## hexagonal ZnGeN₂ (P6̄2m, no. 189)
r2SCAN results
shear modulus of elasticity: 64 GPa
Young modulus: 169 GPa

## trigonal MgNbO₃ (P3̄c1, no. 165)
r2SCAN results
shear modulus of elasticity: 103 GPa
Young modulus: 260 GPa

## monoclinic PbCu₄Au₃O₁₂ (P2, no. 3)
r2SCAN results
shear modulus of elasticity: 48 GPa
Young modulus: 130 GPa

## trigonal NiZr₄Te₈ (P3̄m1, no. 164)
r2SCAN results
shear modulus of elasticity: 29 GPa
Young modulus: 71 GPa

## Ag2MgSnO4 (C2/c)
r²SCAN+rVV10 results
shear modulus of elasticity: 38 GPa
Young modulus: 105 GPa

## orthorhombic NbMnCo (Imma, no. 74)
r2SCAN results
shear modulus of elasticity: 106 GPa
Young modulus: 266 GPa

## Hf2Te (C2/m)
r²SCAN+rVV10 results
shear modulus of elasticity: 46 GPa
Young modulus: 118 GPa

## RbZn2VMoO8 (P21/c)
r²SCAN+U results
shear modulus of elasticity: 11 GPa
Young modulus: 28 GPa

## AuBe5-type ZrNi₅ (F4̄3m, no. 216)
r2SCAN results
shear modulus of elasticity: 98 GPa
Young modulus: 251 GPa
experiment: ZrNi5 (F-43m): Young's modulus = 250.2 GPa (polycrystal, film, nanoindentation)

## orthorhombic Na₄NbAlAs₄ (I222, no. 23)
r2SCAN results
shear modulus of elasticity: 14 GPa
Young modulus: 36 GPa

## Heusler Co₂ZrSn
r2SCAN results
shear modulus of elasticity: 88 GPa
Young modulus: 222 GPa

## triclinic Hf₂ON₂ (P1, no. 1)
r²SCAN+rVV10 results
shear modulus of elasticity: 109 GPa
Young modulus: 282 GPa

## tetragonal NaTi₂Ta₄Bi₂ (I4/mmm, no. 139)
r2SCAN results
shear modulus of elasticity: 30 GPa
Young modulus: 79 GPa

## α-Sn
r²SCAN+rVV10 results
shear modulus of elasticity: 25 GPa
Young modulus: 64 GPa
experiment: Sn (I41/amd): shear modulus = 20 GPa; Sn (β, I41/amd): Young's modulus = 54 GPa

## kukharenkoite-(La) (Ba₂La(CO₃)₃F)
r2SCAN results
shear modulus of elasticity: 33 GPa
Young modulus: 85 GPa

## monoclinic LiSrCaAlO₄ (P2₁, no. 4)
r²SCAN+rVV10 results
shear modulus of elasticity: 42 GPa
Young modulus: 111 GPa

## Ba3NiRu2O9 (P63/mmc)
r2SCAN results
shear modulus of elasticity: 60 GPa
Young modulus: 156 GPa

## monoclinic Ca₂Bi₂O₇ (C2/c, no. 15)
r2SCAN results
shear modulus of elasticity: 66 GPa
Young modulus: 167 GPa

## trigonal TlSn₂F₅ (P3, no. 143)
r2SCAN results
shear modulus of elasticity: 5 GPa
Young modulus: 15 GPa

## VS (P63/mmc)
r2SCAN results
shear modulus of elasticity: 66 GPa
Young modulus: 162 GPa

## RhSbTe (Pnma)
r2SCAN results
shear modulus of elasticity: 39 GPa
Young modulus: 102 GPa

## hexagonal Ca₃TeSeS (P6₃mc, no. 186)
r²SCAN+rVV10 results
shear modulus of elasticity: 35 GPa
Young modulus: 86 GPa

## tetragonal HfMnHg₂ (P4/nmm, no. 129)
r2SCAN results
shear modulus of elasticity: 23 GPa
Young modulus: 64 GPa

## orthorhombic Ba₅Bi₂Te₂ (Cmcm, no. 63)
r²SCAN+rVV10 results
shear modulus of elasticity: 11 GPa
Young modulus: 29 GPa

## triclinic TlVMoO₆ (P1̄, no. 2)
PBEsol results
shear modulus of elasticity: 21 GPa
Young modulus: 53 GPa

## hexagonal Sr₃Ca₂As₃ (P6₃/mcm, no. 193)
r²SCAN+rVV10 results
shear modulus of elasticity: 28 GPa
Young modulus: 69 GPa

## triclinic Gd₈Si₄O₁₉ (P1, no. 1)
r2SCAN results
shear modulus of elasticity: 56 GPa
Young modulus: 145 GPa

## triclinic Zr₁₀Ni₄Pt₆In₆Sb₃Te (P1, no. 1)
r2SCAN results
shear modulus of elasticity: 56 GPa
Young modulus: 147 GPa

## orthorhombic SrCuScS₃ (Cmcm, no. 63)
r2SCAN results
shear modulus of elasticity: 34 GPa
Young modulus: 87 GPa

## orthorhombic Cs₂Ta₂Te₃S₃ (Amm2, no. 38)
r²SCAN+rVV10 results
shear modulus of elasticity: 10 GPa
Young modulus: 26 GPa

## tetragonal ordered Hf₀.₅Ti₀.₅Au (P4mm, no. 99)
r2SCAN results
shear modulus of elasticity: 66 GPa
Young modulus: 172 GPa

## cubic RuC (F4̄3m, no. 216)
r2SCAN results
shear modulus of elasticity: 75 GPa
Young modulus: 205 GPa